Calculated properties

| Compound | Space group | experimental value | Method | Remark | Heat of formation [eV atom⁻¹] |
|---|---|---|---|---|---|
| Lu2SbPO8 | P-42m | - | r2SCAN meta-GGA | - | -2.84 |
| chalcopyrite AgAlSe2 | - | - | DFT-LDA | - | -0.55 |
| L12 YPd3 | Pm-3m | formation enthalpy -316 kJ/mol (direct synthesis calorimetry) | HSE06 hybrid DFT | doubtful: it includes the strain energy of another functional's geometry | -1.08 |
| CoRhTaZn | F-43m | - | DFT (PBEsol) | - | -0.36 |
| Al3B4Ca2GaO14 | R3 | - | BEEF-vdW | doubtful: it includes the strain energy of another functional's geometry | -2.79 |
| Ca2Pb2STe3 | I4/mmm | - | DFT (PBEsol) | - | -1.05 |
| NTiZr2 | P6_3/mmc | - | r2SCAN+D3(BJ)-ATM+SOC | doubtful: it includes the strain energy of another functional's geometry | -0.95 |
| Si2CSn | Ama2 | - | PET-OMAD-S (machine-learned potential) | - | 0.42 |
| AsBiCu6Te8 | Amm2 | - | PET-OMAD-S (machine-learned potential) | - | 0.01 |
| La2Co4SiGeN2 | Amm2 | - | DFT-LDA | doubtful: it includes the strain energy of another functional's geometry | -0.86 |
| L21 Ag2InTm | - | - | DFT (PBEsol) | - | -0.34 |
| Bi3PS3 | P2_1/m | - | DFT-LDA | doubtful: it includes the strain energy of another functional's geometry | -0.30 |
| Y5Zn | P4/mmm | - | r2SCAN meta-GGA | doubtful: it includes the strain energy of another functional's geometry | -0.08 |
| Br2NbSe2 | C2/m | - | PET-OMAD-S+D3(BJ) (machine-learned potential) | doubtful: it relaxed to a cell whose proportions differ from the given one's by over 8% | -0.90 |
| Hf3SSe3Te2 | Cm | - | rev-vdW-DF2 | - | -1.23 |
| Ge2PdTi2 | P4/mbm | - | r2SCAN meta-GGA | - | -0.64 |
| KTaO3 | R-3 | KTaO3 (perovskite, Pm-3m): formation enthalpy -1408 kJ/mol (powder, calorimetry) | r2SCAN meta-GGA | - | -2.88 |
| PbSSnTe | Pmm2 | - | DFT (PBEsol) | - | -0.38 |
| FePt6V2 | P-62m | - | mBEEF | not the ground state; doubtful: it includes the strain energy of another functional's geometry | -0.46 |
| HgSe5Sn4 | C2/m | - | r2SCAN meta-GGA | - | -0.35 |
| NO2SrTa | Ima2 | - | r2SCAN meta-GGA | - | -2.71 |
| Ir2MgTa | P4/mmm | - | DFT-LDA | doubtful: it includes the strain energy of another functional's geometry | -0.55 |
| Al3Fe4Ta | P4/mmm | - | r2SCAN meta-GGA | - | -0.14 |
| BiCaClO2 | P2_1/m | - | DFT-LDA | doubtful: it includes the strain energy of another functional's geometry | -2.33 |